compound & space group & case & method & result & experiment \\
\hline
wurtzite indium nitride & #186 & - & r2SCAN+rVV10 & atomic volume 15 A^3/atom & volume 15.39 Å³/atom (diffraction) \\
ZnInAlS4 & #82 & - & r2SCAN's harmonic phonons, and in part a learned potential's expansion of a structure that it relaxed and DFT didn't & band gap shift due to zero-point motion, with phonons from r2SCAN -175 meV; band-gap shift ΔEg at 300 K from the static-lattice value, using r2SCAN phonons -354 meV; slope of Eg(T) near 300 K with phonons from r2SCAN -0.878 meV/K & - \\
Co2MnGa & P4/mmm & - & r2SCAN & modulus of elasticity in shear 99 GPa; Young's modulus of elasticity 247 GPa & - \\
full-Heusler Sr2AuBi & - & - & r2SCAN & total magnetic moment per atom 0.0 μ_B/atom & - \\
Sr2TaN3 & #15 & - & HSE06 & calculated bandgap energy 3.5 eV & - \\
Ba3SbP & #14 & S-for-P substitution & the study of a defect in HSE06 (with r2SCAN+rVV10's lattice and size correction) & deepest defect level from the nearest band edge (HSE06) 0.14 eV; ionisation energy of the S donor (E_CBM − ED) from HSE06 0.14 eV & - \\
Al2SiS & I-42d & - & r2SCAN & atomic volume 22 A^3/atom & - \\
double perovskite La2MgGeO6 & - & - & HSE06 & calculated bandgap energy 6.1 eV & - \\